DFT results

PBE gives an isolated sheet of Bi₂Te₃ an E_vac − E_VBM of 5.4 eV.
Experimentally, WS2 (P63/mmc) has a highest zone-centre phonon of 438 cm⁻¹ (at 300 K, by infrared reflectance, on a pressed pellet). SevenNet-l3i5+D3(BJ) (machine-learned potential) predicts that 3R-WS₂ (space group R3m, #160) (+2% biaxial strain in the (10-10) plane) (remark: without LO-TO splitting) has a highest optical phonon frequency at Γ of 433 cm⁻¹.
In the lab, Si3N4 (c (cubic), Fd-3m) shows a band gap of 4.8 eV. revPBE predicts that β-Si₃N₄ (space group P6₃/m, #176) has a theoretical direct gap Eg,dir of 4.499 eV.
PBEsol predicts that orthorhombic VTa (space group Cmmm, #65) has an E_f of 0.1 eV/atom.
PBE gives TiMoCo2 (space group Fm-3m) a lowest zone-centre optic mode frequency (negative when imaginary) of 187.4 cm⁻¹.
PBE gives Hf9Co2As4 (space group P4/mbm) a largest atomic spin magnetic moment of 0.000 μ_B.
PBEsol predicts that trigonal Mg₂STe (space group P3m1, #156) (+1% biaxial strain in the (0001) plane) has an energy difference ΔE with respect to the unstrained lattice of 1.017 meV per atom and an avg. in-plane stress (+ = tension) of 0.583 GPa.
HSE06 predicts that Sn2Ge3Te5 (space group C2/m) has a theoretical band-gap energy of 0.4 eV.
r2SCAN predicts that orthorhombic Sn₂GeSi₂ (space group Imm2, #44) has a volume per atom of 26 Å³/atom.
PET-OMat-S (machine-learned potential) gives monoclinic HfZr₂N₃ (space group P2₁/m, #11) (+1% uniaxial strain along [100]) an energy difference ΔE with respect to the unstrained lattice of 1.043 meV per atom and a uniaxial stress (+ tensile, − compressive) of 2.799 GPa.
SevenNet-l3i5 (machine-learned potential) predicts that orthorhombic Mg₁₀GaAs (space group Amm2, #38) (remark: doubtful: it relaxed to a cell whose proportions differ from the given one's by over 8%; without LO-TO splitting) has a highest optical phonon frequency at Γ of 236 cm⁻¹.
PBEsol gives In2S3 (space group Cc) a mean bond length between the In site and its 4 nearest neighbours of 2.514 Å.